{"compound": "Cd2Hg3S2Te3", "space_group": "Cm, #8", "method": "r2SCAN", "cell length c [angstrom]": 18.38, "crystallographic density Dx [g/cm³]": 6.739, "⟨dNN⟩ [angstrom]": 2.684, "mean bond length at the Cd site for 4-fold coordination [angstrom]": 2.681}
{"compound": "ZrCr2Al4", "space_group": "I4/mmm, #139", "system": "(101) slab, 7.9 Å thick layer", "method": "HSE06", "remark": "doubtful: it includes the strain energy of another functional's geometry", "specific surface energy [J/m2]": 1.79}
{"compound": "L21 MnCo2Ge", "system": "Ru replacing Ge (Ru_Ge), sublattice concentration 1/8", "method": "AM05", "mean density of states in a window of roughly ±0.4 eV centred on EF [states/eV per atom]": 0.603, "spin polarization ratio near the Fermi energy [%]": 17.75, "net magnetic moment of the simulation cell (spin only) [Bohr magnetons]": 42.89, "maximum spin magnetic moment on a single atom [Bohr magnetons]": 2.995}
{"compound": "Sr2HfPt4Ge3", "space_group": "C222", "method": "r2SCAN", "unit-cell edge length a [angstrom]": 6.123, "b [angstrom]": 6.145, "cell length c [angstrom]": 10.79}
{"compound": "HfTiTa2Ge2", "space_group": "I4mm, #107", "method": "r2SCAN", "unit-cell edge length a [angstrom]": 3.826, "cell length c [angstrom]": 14.49, "crystallographic density Dx [g/cm³]": 11.48, "⟨dNN⟩ [angstrom]": 2.701, "mean bond length at the Ti site for 5-fold coordination [angstrom]": 2.746}
{"compound": "TiMoReS6", "space_group": "Cm, #8", "system": "two-dimensional crystal, 1L", "method": "rVV10", "ΔEf [eV per atom]": -0.90}
{"compound": "YScIr", "space_group": "Pnma, #62", "method": "vdW-DF-C09", "calculated band-gap energy [eV]": 0.00}
{"compound": "Cu2GeSe3", "space_group": "Cc, #9", "method": "HSE12s", "calculated band-gap energy [eV]": 0.88, "experimental value": "band gap 0.81 eV (300 K, optical absorption edge)"}
{"compound": "Ba2AuSn3", "space_group": "Fmmm, #69", "system": "Al replacing Sn (Al_Sn) (site 1 of 2), sublattice concentration 1/12", "method": "r2SCAN+SOC", "remark": "doubtful: it includes the strain energy of another functional's geometry", "substitutional energy [eV]": 0.31}
{"compound": "Rh2NiInB", "space_group": "P2/m, #10", "system": "Se replacing B (Se_B), sublattice concentration 1/6", "method": "HSE06", "remark": "doubtful: it includes the strain energy of another functional's geometry", "substitutional energy [eV]": 2.76}
{"compound": "L12 PtNi3", "system": "(311) slab, 4.3 Å thick layer", "method": "PBEsol+DMFT", "largest screened d-shell local moment in the paramagnetic phase [Bohr magnetons]": 0.700, "largest equal-time local magnetic moment of any d shell [Bohr magnetons]": 1.070, "ratio of the quasiparticle effective mass to the band mass": 3.078}
{"compound": "Gd2Si2O7", "space_group": "C2/m, #12", "system": "Sb replacing Si (Sb_Si), sublattice concentration 1/6", "method": "PBEsol", "unit-cell edge length a [angstrom]": 6.991, "b [angstrom]": 9.192, "cell length c [angstrom]": 4.811, "average distance from the impurity site to the 4 nearest atoms [angstrom]": 1.959, "volume change per atom [%]": 2.526}
{"compound": "Ba2TaNbO6", "space_group": "Fm-3m, #225", "method": "optB88-vdW", "remark": "doubtful", "mean density of states in a window of roughly ±0.4 eV centred on EF [states/eV per atom]": 0.315}
{"compound": "Sc4AgCu", "space_group": "P4/mmm, #123", "system": "(110) slab, 4.6 Å thick layer", "method": "PBEsol", "specific surface energy [J/m2]": 1.17}
{"compound": "Al6N4PSb", "space_group": "Cm, #8", "method": "r2SCAN", "unit-cell edge length a [angstrom]": 17.91, "b [angstrom]": 3.331, "cell length c [angstrom]": 6.002}
{"compound": "LaCu2GeSi", "space_group": "I4mm, #107", "system": "neutral Cu antisite on the Si site (Cu_Si), supercell size: 25 atoms, reference: pure elements", "method": "r2SCAN", "formation energy [eV]": 1.40}